DFT results

Ruddlesden-Popper strontium orthotitanate was studied in LDA, where its average volume per atom equals 13.1 Å³/atom. When Sr2TiO4 (I4/mmm) is measured, the volume is 13.58 Å³/atom (diffraction). Within r2SCAN, Al3Cu (space group C2/m, no. 12) (+2.4% [100] uniaxial strain) is found to have an average volume per atom of 14.8 Å³/atom. Cs2PbSnCl6 (space group P4/m) (-3% uniaxial strain along [110]) was studied in PET-OMAD-S+D3(BJ) (machine-learned potential), where its average volume per atom equals 31.8 Å³/atom. Within r2SCAN, cubic molybdenum trioxide (remark: doubtful: two programs disagree under PBEsol) is found to have an average volume per atom of 13.6 Å³/atom. Experimentally, MoO3 (Pnma) has a volume of 12.68 Å³/atom (293 K, diffraction). Within LAK, Pb2Si (space group Imm2) (at 4 GPa) is found to have an average volume per atom of 32.7 Å³/atom. Within AM05, indium nitride (InN) (space group F-43m, no. 216) is found to have an average volume per atom of 15.5 Å³/atom. In the lab, InN (P63mc) shows a volume of 15.39 Å³/atom (diffraction). AlCu2InSe4 (space group P-3m1, no. 164) was studied in PBE, where its average volume per atom equals 25.0 Å³/atom. RuNbO4 (space group Cmmm) was studied in PBE, where its average volume per atom equals 11.4 Å³/atom. lead titanate (PbTiO3) (space group R3m, no. 160) (-2% [0001] uniaxial strain) was studied in PBEsol, where its average volume per atom equals 12.2 Å³/atom. In experiments on unstrained PbTiO3 (P4mm), the volume is 12.67 Å³/atom (158 K, diffraction). Within PBEsol, FeMn3Zn4 (space group P4/mmm, no. 123) (ε_biax = +3% in the (001) plane) is found to have an average volume per atom of 12.7 Å³/atom. Within r2SCAN, C2HfSi (space group P3m1, no. 156) is found to have an average volume per atom of 13.1 Å³/atom. Within r2SCAN, AlInO6Zn3 (space group R3m, no. 160) is found to have an average volume per atom of 11.4 Å³/atom. Mo3ReS8 (space group Pmm2, no. 25) was studied in r2SCAN+D3(BJ), where its average volume per atom equals 17.8 Å³/atom. 2H-tungsten diselenide was studied in optB86b-vdW, where its average volume per atom equals 20.6 Å³/atom. Measurements on it find a volume of 20.26 Å³/atom (diffraction). Within PET-MAD-S 1.6 (machine-learned potential), VZn2Al (space group P4/mmm) (-3% biaxial strain in the (100) plane) is found to have an average volume per atom of 13.2 Å³/atom. NiSi2 (space group Fm-3m) was studied in GFN1-xTB (tight binding), where its average volume per atom equals 15.0 Å³/atom. Experiment gives it a volume of 13.17 Å³/atom (diffraction). GeSe8SiTiZr (space group I-4m2, no. 119) (under 10 GPa pressure) was studied in PBEsol, where its average volume per atom equals 22.3 Å³/atom. Within PET-MAD-S 1.6+D3(BJ) (machine-learned potential), O6Pb2SnTi (space group P4/mmm, no. 123) (under 3 GPa pressure) is found to have an average volume per atom of 12.6 Å³/atom. AlAsInSb (space group Pmm2, no. 25) was studied in PBE, where its average volume per atom equals 29.7 Å³/atom. Within r2SCAN+D3(BJ), WGe2 (space group I4/mmm) is found to have an average volume per atom of 14.9 Å³/atom. K2BiNbO6 (space group Pmm2) was studied in r2SCAN, where its average volume per atom equals 13.8 Å³/atom. 4H-Cu (space group P63/mmc) was studied in EAM (force field), where its average volume per atom equals 11.8 Å³/atom. Measurements on Cu (Fm-3m) find a volume of 11.60 Å³/atom (diffraction). Within LDA, MoS2Se6W3 (space group Pm, no. 6) (-1.5% [010] uniaxial strain) is found to have an average volume per atom of 19.0 Å³/atom. Within LDA, InBi (space group Immm) is found to have an average volume per atom of 28.3 Å³/atom. When InBi (P4/nmm) is measured, the volume is 29.88 Å³/atom (diffraction). molybdenum monocarbide (MoC) (space group F-43m, no. 216) was studied in PET-MAD-S 1.6 (machine-learned potential), where its average volume per atom equals 12.8 Å³/atom. Al2AsSb (space group P3m1, no. 156) was studied in PET-OMAD-S (machine-learned potential), where its average volume per atom equals 25.9 Å³/atom. Within MACE-MPA-0 (machine-learned potential), B8CoFe5Ni2 (space group Pm, no. 6) (+2% [100] uniaxial strain) is found to have an average volume per atom of 7.9 Å³/atom. GaGe2InTe5 (space group P3m1) was studied in LDA, where its average volume per atom equals 26.1 Å³/atom. Within MACE-MPA-0 (machine-learned potential), AlN3ScY (space group C2/m, no. 12) (+2.4% [001] uniaxial strain) is found to have an average volume per atom of 11.7 Å³/atom. Within LDA, ClI2PSb2 (space group Pmc21, no. 26) is found to have an average volume per atom of 28.9 Å³/atom. B2EuO6Ti (space group R-3, no. 148) was studied in PBE+U, where its average volume per atom equals 11.6 Å³/atom. Within Stillinger-Weber (force field), Cd2ZnTe3 (space group I-4m2) is found to have an average volume per atom of 32.0 Å³/atom.